Task: estimate the HSE06+D3 result for scacchite (MnCl₂) in No. 166 (remark: D3 may have made this false).
Answer: spin magnetic moment μ_S on the manganese atom 4.48 μ_B

Q: What does QSGW give for defect stannite In₂HgTe₄ (based on the r²SCAN-rVV10 crystal structure)?
A: The calculated band-gap energy is 1.56 eV.
Measurements on In2HgTe4 (I-42m) find a band gap of 0.9 eV (defect stannite, single crystal, 300 K, direct, E perpendicular to c, electroreflectance).

Task: estimate the HSE06 result for SrCrO4 in P21/c.
Answer: heat of formation -2.21 eV atom⁻¹
When it is measured, the formation enthalpy is -1435 kJ/mol, or -2.479 eV/atom (monoclinic).

Task: estimate the PBE result for Na5Al3F14 in P4/mnc.
Answer: a 7.136 Å and cell length c 10.571 Å
As measured, it has a = 7.014, c = 10.402 Å (diffraction).

Q: What does revPBE give for Ni3Si in Pm-3m?
A: The bulk modulus B_0 is 203 GPa.

Task: estimate the PBE+D3 result for Ti3SiC2 in P63/mmc.
Answer: elastic stiffness c33 379 GPa, elastic stiffness c44 171 GPa and elastic stiffness c66 147 GPa

Q: What does LAK give for c-Zr3N4 in I-43d?
A: The heat of formation is -1.63 eV atom⁻¹.

Q: What does r2SCAN0 give for wurtzite CdSe in P63mc (on the r2SCAN+rVV10 structure)?
A: The calculated direct band gap is 2.48 eV.
As measured, it has a band gap of 1.74 eV (hexagonal).

Q: What does r2SCAN+D3 give for Ca₄GdO₁₀B₃ in No. 8?
A: The effective isotropic shear modulus μ is 43.5 GPa, the orientation-averaged Young's modulus is 115 GPa, the Poisson's ratio of a randomly oriented polycrystal is 0.326, the elastic stiffness c11 is 178 GPa, the elastic stiffness c12 is 71.9 GPa and the elastic stiffness c13 is 88.4 GPa.

Task: estimate the SCAN result for 1T-CrTe₂.
Answer: heat of formation -0.32 eV atom⁻¹

Task: estimate the r2SCAN result for Ru₄EuSb₁₂ in No. 204.
Answer: a 9.341 Å
In the lab, it shows a = 9.282 Å (X-ray diffraction).

Task: estimate the SCAN result for antifluorite Mg2Ge in Fm-3m.
Answer: elastic stiffness c33 125 GPa, elastic stiffness c44 49.5 GPa and elastic stiffness c66 49.5 GPa
Experiment gives Mg2Ge (Fm-3m) a C44 of 46.5 GPa.

Q: What does r2SCAN+rVV10 give for B2 AgMg?
A: The cohesive energy (E_c) is 2.69 eV atom⁻¹.

Task: estimate the vdW-DF2 result for InYBa₂Te₅ in No. 36.
Answer: volume 40.4 Å³/atom
Experimentally, it has a volume of 35.49 Å³/atom (153 K, diffraction).

Q: What does RPBE give for Nb2AlC MAX phase in P63/mmc?
A: The a is 3.133 Å and the cell length c is 14.018 Å.
In experiments on Nb2AlC (P63/mmc), a = 3.1, c = 13.8 Å (MAX phase).

Q: What does r2SCANh give for rutile MgF₂ in No. 136?
A: The calculated band-gap energy is 9.22 eV.
Measurements on MgF2 (P42/mnm) find a band gap of 12.0 eV.

Task: estimate the PBEsol, harmonic, on the crystal relaxed again in that result for spinel ZnGa2O4 in Fd-3m (remark: without LO-TO splitting).
Answer: maximum zone-center phonon frequency (no LO-TO splitting) 683 cm-1
When it is measured, the highest zone-centre phonon is 714 cm⁻¹ (Raman).

Task: estimate the r2SCAN+rVV10 result for cubic Laves phase Al₂Sc.
Answer: a 7.544 Å
As measured, it has a = 7.58 Å (Cu2Mg type).

Q: What does PBE give for spinel Sc₂ZnS₄?
A: The a is 10.540 Å.
In experiments on it, a = 10.483 Å (spinel).

Q: What does vdW-DF-cx give for GaFeCo₂ in No. 225?
A: The net magnetization is 1.25 Bohr magnetons per atom.
Measurements on GaFeCo2 (Fm-3m) find a saturation moment per atom of 1.26 μB.

Q: What does vdW-DF3-opt2 give for hexagonal ReB2 in P63/mmc?
A: The volume is 9.1 Å³/atom.
In the lab, it shows a volume of 9.08 Å³/atom (diffraction).

Task: estimate the revPBE+D3 result for BiO₄I in No. 29.
Answer: calculated direct band gap 2.53 eV

Task: estimate the HISS result for SnBaS₂ in No. 14 (based on the r²SCAN-rVV10 crystal structure).
Answer: calculated band-gap energy 2.58 eV
Measurements on it find a band gap of 2.4 eV (monoclinic).

Q: What does HSE06+D3 give for AlSc₂ in No. 194?
A: The heat of formation is -0.39 eV atom⁻¹.